Computed values

| Formula | Symmetry | System | experiment | Method | Remark | Result |
|---|---|---|---|---|---|---|
| Pb$_2$Ga$_2$Te$_5$ | No. 164 | - | - | r2SCAN+rVV10 | - | density of states within about 0.2 eV of the Fermi level 0.202 states/eV per atom |
| AuGaSn | I4mm | - | - | RPBE | - | density of states within about 0.2 eV of the Fermi level 0.424 states/eV per atom; mean Fermi velocity 10.84 10⁵ m/s |
| TiSi | No. 65 | (100) plane strained biaxially by +1.2% | - | DFT-PBE | - | density of states within about 0.2 eV of the Fermi level 0.570 states/eV per atom; energy relative to the unstrained cell 2.547 meV/atom; mean in-plane stress, positive in tension 2.244 GPa |
| LaFeNi$_4$ | No. 187 | (11-20) plane strained biaxially by +2.4% | unstrained LaFeNi4 (alloy, P6/mmm): ordered moment = 2.11 μB (for Fe, 20 K, neutron powder diffraction) | DFT-PBEsol | - | density of states within about 0.2 eV of the Fermi level 1.039 states/eV per atom; spin polarisation near the Fermi level -60.26 %; largest spin moment on one atom 2.549 μB; energy relative to the unstrained cell 11.71 meV/atom; mean in-plane stress, positive in tension 5.538 GPa |
| SbB$_2$N$_3$ | No. 42 | - | - | DFT (LDA) | doubtful | density of states within about 0.2 eV of the Fermi level 0.087 states/eV per atom |
| ordered Mg$_{0.5}$Cd$_{0.5}$CuO$_2$ | No. 6 | - | - | DFT-PBEsol | - | density of states within about 0.2 eV of the Fermi level 0.670 states/eV per atom; spin polarisation near the Fermi level -35.82 %; largest spin moment on one atom 0.422 μB |
| ZrTaCSi | No. 160 | - | - | vdW-DF | - | density of states within about 0.2 eV of the Fermi level 0.642 states/eV per atom; mean Fermi velocity 3.981 10⁵ m/s |
| Co3NiPt4 | Im-3m | - | - | BLYP | - | density of states within about 0.2 eV of the Fermi level 1.751 states/eV per atom; spin polarisation near the Fermi level -82.53 %; largest spin moment on one atom 1.984 μB |
| Cs2LiInI6 | P4/mmm | - | - | DFT-PBE | doubtful | density of states within about 0.2 eV of the Fermi level 0.139 states/eV per atom |
| LaScAlN3 | I4mm | on the lattice of YScAlN3 | - | DFT-PBEsol | doubtful | density of states within about 0.2 eV of the Fermi level 0.063 states/eV per atom |
| LaAgZn | P-6m2 | +1% uniaxial strain along [11-20] | - | RPBE | - | density of states within about 0.2 eV of the Fermi level 0.794 states/eV per atom; energy relative to the unstrained cell 0.355 meV/atom; uniaxial stress, positive in tension 0.580 GPa |
| Co$_2$CS | No. 31 | - | - | revPBE | - | density of states within about 0.2 eV of the Fermi level 0.759 states/eV per atom |
| PdPtNi$_2$Si$_4$ | No. 6 | +4.5% [010] uniaxial strain | - | SCAN | - | density of states within about 0.2 eV of the Fermi level 0.238 states/eV per atom |
| HfZrCN | No. 123 | at 3 GPa | - | DFT-PBE | - | density of states within about 0.2 eV of the Fermi level 0.232 states/eV per atom; mean Fermi velocity 8.642 10⁵ m/s |
| PdNiGe$_2$ | No. 31 | - | - | DFT-PBEsol | - | density of states within about 0.2 eV of the Fermi level 0.308 states/eV per atom |
| α-Sr2VO4 | I4/mmm | +1.5% biaxial strain in the (110) plane, other dimensions held | - | DFT-r2SCAN | - | density of states within about 0.2 eV of the Fermi level 0.291 states/eV per atom; spin polarisation near the Fermi level 98.60 %; largest spin moment on one atom 1.007 μB; energy relative to the unstrained cell 5.589 meV/atom; mean in-plane stress, positive in tension 4.660 GPa |